Computed values

1. spinel CdIn2O4 (space group Fd-3m): DFT-r2SCAN (remark: without LO-TO splitting) ω_max(Γ) 602 cm^-1
2. Al8Cu4Ca (space group No. 139): DFT-r2SCAN (remark: without LO-TO splitting) ω_max(Γ) 381 cm^-1
3. Sc2ZnSe4 spinel: DFT-r2SCAN (remark: without LO-TO splitting) ω_max(Γ) 308 cm^-1
4. hexagonal InGdO3: DFT-PBEsol (remark: without LO-TO splitting) ω_max(Γ) 615 cm^-1; vs lab value: highest zone-centre phonon 607 cm⁻¹ (powder, Raman scattering)
5. SnZnAs2 (space group No. 160): r²SCAN+rVV10 (remark: without LO-TO splitting) ω_max(Γ) 246 cm^-1
6. CaC2O4·3H2O (space group P-1): r²SCAN+rVV10 (remark: without LO-TO splitting) ω_max(Γ) 3610 cm^-1
7. Fe2CaPN (space group No. 63): DFT-r2SCAN (remark: without LO-TO splitting) ω_max(Γ) 765 cm^-1
8. beta-Mg3As2 (space group P-3m1): DFT-r2SCAN (remark: without LO-TO splitting) ω_max(Γ) 292 cm^-1
9. CuSrAs2O7 (space group No. 14): DFT-r2SCAN (remark: without LO-TO splitting) ω_max(Γ) 918 cm^-1
10. (H3O)2C2O2N8 (space group C2/m): r²SCAN+rVV10 (remark: has imaginary modes; without LO-TO splitting) ω_max(Γ) 2925 cm^-1
11. Ge3As4 (space group No. 215): DFT-r2SCAN (remark: without LO-TO splitting) ω_max(Γ) 279 cm^-1
12. Y4N2Se2S (space group No. 12): DFT-r2SCAN (remark: without LO-TO splitting) ω_max(Γ) 658 cm^-1
13. BiTa3P6O24 (space group No. 146): DFT-r2SCAN (remark: without LO-TO splitting) ω_max(Γ) 1259 cm^-1
14. TaSe4 (space group No. 124): DFT-r2SCAN (remark: has imaginary modes; without LO-TO splitting) ω_max(Γ) 223 cm^-1
15. Cr5TlS8 (space group No. 12): DFT-r2SCAN (remark: without LO-TO splitting) ω_max(Γ) 378 cm^-1
16. marcasite-type RuTe2 (space group Pnnm): DFT-r2SCAN (remark: without LO-TO splitting) ω_max(Γ) 236 cm^-1; vs lab value: RuTe2 (Pa-3): highest zone-centre phonon 247 cm⁻¹ (single crystal, 80 K, far-infrared reflectance peak)
17. Pt2Ba5O9 (space group No. 150): DFT-r2SCAN (remark: without LO-TO splitting) ω_max(Γ) 603 cm^-1
18. HfIn2O5 (space group No. 62): DFT-r2SCAN (remark: without LO-TO splitting) ω_max(Γ) 827 cm^-1
19. Zn5Te4S (space group No. 44): r²SCAN+rVV10 (remark: without LO-TO splitting) ω_max(Γ) 301 cm^-1
20. In2HfF6 (space group P-3m1): r²SCAN+rVV10 (remark: without LO-TO splitting) ω_max(Γ) 583 cm^-1
21. InHfTaO6 (space group P-31c): DFT-r2SCAN (remark: without LO-TO splitting) ω_max(Γ) 746 cm^-1
22. langasite-type Zn3La3SbSi2O14: DFT-r2SCAN (remark: has imaginary modes; without LO-TO splitting) ω_max(Γ) 937 cm^-1
23. C9H7NO4Zn (space group No. 15): r²SCAN+rVV10 (remark: without LO-TO splitting) ω_max(Γ) 3182 cm^-1
24. Zn3K2O4 (space group No. 15): DFT-r2SCAN (remark: without LO-TO splitting) ω_max(Γ) 640 cm^-1